First-principles data

With hybrid DFT (HSE06), we obtain for monoclinic W₅Mo₃ (space group C2) (constrained to the Nb₃W₅ lattice) a D(E) averaged from about 0.2 eV below to about 0.2 eV above EF of 0.350 states/eV per atom. As measured, FeB (Pnma) has an ordered moment of 1.1 μB (for Fe, 4 K, magnetisation). With mBEEF, we obtain for orthorhombic iron monoboride (FeB) (space group Cmcm) a D(E) averaged from about 0.2 eV below to about 0.2 eV above EF of 0.503 states/eV per atom, a ⟨vF⟩ of 3.719 10⁵ m/s, a spin polarisation near the Fermi level of -50.16 % and a maximum local spin moment of 1.924 μ_B. Calculations on V2Sn (space group I4/mmm) (at 6 GPa) with DFT (r2SCAN) yield a D(E) averaged from about 0.2 eV below to about 0.2 eV above EF of 0.623 states/eV per atom and a ⟨vF⟩ of 3.427 10⁵ m/s. Calculations on monoclinic VTa₂ZrSi₂ (space group Cm) with DFT-LDA yield a D(E) averaged from about 0.2 eV below to about 0.2 eV above EF of 0.752 states/eV per atom. With DFT-LDA, we obtain for orthorhombic NiNb₂Si₂ (space group Immm) a D(E) averaged from about 0.2 eV below to about 0.2 eV above EF of 0.292 states/eV per atom. With hybrid DFT (HSE06), we obtain for orthorhombic CuZr₂B₂ (space group Cmmm) a D(E) averaged from about 0.2 eV below to about 0.2 eV above EF of 0.367 states/eV per atom. With DFT (PBEsol), we obtain for monoclinic Al₂Mo (space group P2/m) (constrained to the TiAl₂ lattice) a D(E) averaged from about 0.2 eV below to about 0.2 eV above EF of 0.748 states/eV per atom, an intraband plasma frequency ωp (isotropic average) of 4.273 eV and an orientationally averaged ρλ figure of merit of 11.49 10⁻¹⁶ Ω m². With rSCAN, we obtain for RhB2 (space group Pmmn) a D(E) averaged from about 0.2 eV below to about 0.2 eV above EF of 0.454 states/eV per atom. Calculations on rhombohedral cupric oxide (CuO) (space group R3m) with DFT (r2SCAN) yield a D(E) averaged from about 0.2 eV below to about 0.2 eV above EF of 1.148 states/eV per atom. Calculations on tetragonal IrLaScSr₂ (space group P4/mmm) with DFT (PBEsol) yield a D(E) averaged from about 0.2 eV below to about 0.2 eV above EF of 1.368 states/eV per atom, a polycrystalline shear modulus in the Voigt-Reuss-Hill approximation of 17.06 GPa, a Young's modulus (Voigt–Reuss–Hill average) of 44.55 GPa, an elastic stiffness constant C11 of 68.91 GPa, an elastic stiffness constant C12 of 11.40 GPa and an elastic stiffness constant C13 of 21.53 GPa. Calculations on rhombohedral InZnPtBa (space group R3m) (+0.75% axial strain in the [0001] direction) with DFT (PBEsol) yield a D(E) averaged from about 0.2 eV below to about 0.2 eV above EF of 0.495 states/eV per atom, a ⟨vF⟩ of 4.795 10⁵ m/s, a strain energy per atom of 0.156 meV per atom and a uniaxial stress (+ tensile, − compressive) of 0.382 GPa. Calculations on MgCu2Zn (space group Cmmm) (on the lattice of MgPd2Zn) with DFT (PBEsol) yield a D(E) averaged from about 0.2 eV below to about 0.2 eV above EF of 0.294 states/eV per atom, a ⟨vF⟩ of 10.77 10⁵ m/s, an intraband plasma frequency ωp (isotropic average) of 8.616 eV and an orientationally averaged ρλ figure of merit of 8.124 10⁻¹⁶ Ω m². Calculations on orthorhombic WZr₃Si₂ (space group Fmm2) with HSE12s yield a D(E) averaged from about 0.2 eV below to about 0.2 eV above EF of 0.514 states/eV per atom. Calculations on Ga2NSb (space group Pmc21) with HISS yield a D(E) averaged from about 0.2 eV below to about 0.2 eV above EF of 0.100 states/eV per atom. Calculations on Ti4AsN2S (space group P-6m2) with DFT (PBEsol) yield a D(E) averaged from about 0.2 eV below to about 0.2 eV above EF of 0.336 states/eV per atom, a polycrystalline shear modulus in the Voigt-Reuss-Hill approximation of 132.0 GPa, a Young's modulus (Voigt–Reuss–Hill average) of 324.0 GPa, an elastic stiffness constant C11 of 343.0 GPa, an elastic stiffness constant C12 of 104.9 GPa and an elastic stiffness constant C13 of 132.1 GPa. Calculations on tetragonal MnTa₃ (space group P4/mmm) with PBEsol+SOC yield a D(E) averaged from about 0.2 eV below to about 0.2 eV above EF of 0.992 states/eV per atom. Calculations on L12 NbRu3 (space group Pm-3m) (-2.4% biaxial strain in the (111) plane, other dimensions held) with r2SCAN+rVV10 yield a D(E) averaged from about 0.2 eV below to about 0.2 eV above EF of 0.968 states/eV per atom, a ⟨vF⟩ of 5.413 10⁵ m/s, a strain energy per atom of 40.57 meV per atom and a mean in-plane stress (negative in compression) of -19.83 GPa. With SOGGA11, we obtain for hexagonal In₃Co₃Pd₂ (space group P6̄2m) a D(E) averaged from about 0.2 eV below to about 0.2 eV above EF of 1.165 states/eV per atom, a spin polarisation near the Fermi level of -68.53 % and a maximum local spin moment of 1.383 μ_B. With N12, we obtain for tetragonal CdNi₆Ti (space group P4/mmm) a D(E) averaged from about 0.2 eV below to about 0.2 eV above EF of 1.117 states/eV per atom, a spin polarisation near the Fermi level of -26.83 % and a maximum local spin moment of 0.145 μ_B. In experiments on YCo4Ga (alloy, P6/mmm), the ordered moment is 1.6 μB (for Co, 2 K, powder neutron diffraction). With DFT (PBEsol), we obtain for YCo4Ga (space group F-43m) a D(E) averaged from about 0.2 eV below to about 0.2 eV above EF of 1.363 states/eV per atom, a spin polarisation near the Fermi level of -58.00 % and a maximum local spin moment of 1.114 μ_B. Calculations on trigonal Pt₂SSe₂Te (space group P3m1) with rVV10 yield a D(E) averaged from about 0.2 eV below to about 0.2 eV above EF of 0.328 states/eV per atom, a polycrystalline shear modulus in the Voigt-Reuss-Hill approximation of 29.48 GPa, a Young's modulus (Voigt–Reuss–Hill average) of 74.78 GPa, an elastic stiffness constant C11 of 152.1 GPa, an elastic stiffness constant C12 of 52.24 GPa and an elastic stiffness constant C13 of 36.18 GPa. With vdW-DF, we obtain for rhombohedral SnGeSi₆ (space group R3) a D(E) averaged from about 0.2 eV below to about 0.2 eV above EF of 0.143 states/eV per atom. Calculations on cubic SnZnTi₆ (space group Pm3̄) (constrained to the Ti₆ZnGa lattice) with DFT (PBEsol) yield a D(E) averaged from about 0.2 eV below to about 0.2 eV above EF of 1.135 states/eV per atom. With hybrid DFT (HSE06), we obtain for YScIrNi (space group F-43m) a D(E) averaged from about 0.2 eV below to about 0.2 eV above EF of 0.432 states/eV per atom and a ⟨vF⟩ of 7.309 10⁵ m/s.